DFT results

Experimentally, unstrained SnS2 (CdI2 type, P-3m1) has a refractive index of 2.72 (single crystal, at 2100 nm, in the basal plane, 300 K, reflectivity). Experimentally, unstrained SnS2 (P-3m1) has an electronic permittivity of 5.7 (along c). PBE+D3(BJ) gives 2H-SnS₂ (-3% uniaxial strain along [11-20], other dimensions held) a wavenumber of the lowest-lying optical phonon at the Brillouin zone centre (negative if imaginary) of 199.1 cm-1, an average electronic part of the relative permittivity of 8.436 and a long-wavelength index of refraction (isotropic average) of 2.905.

Experiment gives unstrained GeO2 (rutile, P42/mnm) a band gap of 4.6 eV (single crystal, spectroscopic ellipsometry). DFT-PBE predicts that GeO₂ [No. 20] (+2% biaxial strain in the (001) plane) has a calculated band gap Eg of 3.51 eV.

DFT-PBEsol predicts that D022 NbAl₃ [No. 139] has a wavenumber of the lowest-lying optical phonon at the Brillouin zone centre (negative if imaginary) of 173.8 cm-1.

DFT-PBEsol gives cadmium zinc sulfide (CdZnS₂) [No. 156] a bulk modulus K of 67 GPa.

DFT-PBE predicts that ZnSiAsSb [No. 160] has a lattice parameter a of 4.171 Å, a c of 20.42 Å, a ρ of 4.697 g/cm^3, an average nearest-neighbour interatomic distance of 2.528 Å, a distance from arsenic to the closest atom in its first coordination shell of 2.499 Å and a largest As–ligand distance in the first coordination shell of 2.561 Å.

DFT-PBE gives NaBiSSe [No. 109] (-1.5% biaxial strain in the (110) plane) (remark: doubtful: the k-points may have missed a band edge, or a crossing of bands) an electron effective mass of 0.13 m0.

PET-MAD-S 1.6 (machine-learned potential) gives CuAu-type InGaAs₂ (-1.5% biaxial strain in the (001) plane) (remark: without LO-TO splitting) a highest Γ-point phonon frequency of 244 cm-1.

Measurements on TiO2 (phase not stated) at ambient pressure find a density of 4.26 g/cm³ (theoretical density). DFT-PBE gives TiO2 [P41212] (at 4.5 GPa) a ρ of 3.002 g/cm^3, an average nearest-neighbour interatomic distance of 1.813 Å and a shortest Ti nearest-neighbor distance of 1.813 Å.

DFT-PBE predicts that HfMoCN [No. 6] (remark: doubtful: it includes the strain energy of another functional's geometry) has a formation energy per atom of -0.58 eV/atom.

Experiment gives unstrained NaFeO2 (Pna21) a volume of 13.60 Å³/atom (diffraction). DFT-PBEsol gives sodium iron oxide (NaFeO₂) [No. 12] (+2% biaxial strain in the (001) plane) a volume per atom of 10.7 Å³ per atom.

DFT-r2SCAN predicts that barium titanium tin oxide (Ba₂TiSnO₆) [No. 123] (+2% biaxial strain in the (110) plane) has an elastic strain energy of 9.863 meV/atom and a mean in-plane stress σ∥ (positive = tensile) of 5.982 GPa.

DFT (LDA) gives cadmium selenide (CdSe₅) [No. 31] an electron effective mass of 0.64 m0.

DFT-r2SCAN gives hafnium zirconium titanium oxide (HfZrTi₂O₈) [No. 35] a lattice parameter a of 6.674 Å, a b lattice parameter of 6.687 Å, a c of 6.204 Å, a ρ of 5.919 g/cm^3, an average nearest-neighbour interatomic distance of 1.976 Å and a distance from zirconium to the closest atom in its first coordination shell of 2.079 Å.

SevenNet-0 (machine-learned potential) gives barium zirconium niobium oxide (Ba₂ZrNbO₆) [No. 123] a single-crystal elastic constant C44 of 64.66 GPa, a ν_VRH of 0.287, a longitudinal sound speed in the polycrystalline material of 6.372 km/s, a speed of sound (shear waves, polycrystal) of 3.481 km/s and a ΘD (elastic) of 469.4 K.

optB88-vdW predicts that MoSeTe [P63mc] (remark: without LO-TO splitting) has a highest Γ-point phonon frequency of 305 cm-1.

DFT-PBE predicts that zinc-blende GaBi has a volume per atom of 33.4 Å³ per atom.